DFT results

When clinopyroxene CrGe2LiO6 in #14 is calculated with rVV10, the heat of formation is -1.93 eV atom⁻¹.
We ran DFT-PBE on alpha-Al2O4Sr and found that its heat of formation is -3.04 eV atom⁻¹. In the lab, it shows a formation enthalpy of -2325 kJ/mol (298 K, Barin's thermochemical tables).
When tetragonal rutile O2Sn is calculated with HSE06+D3, the heat of formation is -1.80 eV atom⁻¹. As measured, it has a formation enthalpy of -138.8 kcal/mol (rutile).
When BaO6SrTi2 in #225 is calculated with PBE+D3, the heat of formation is -3.20 eV atom⁻¹.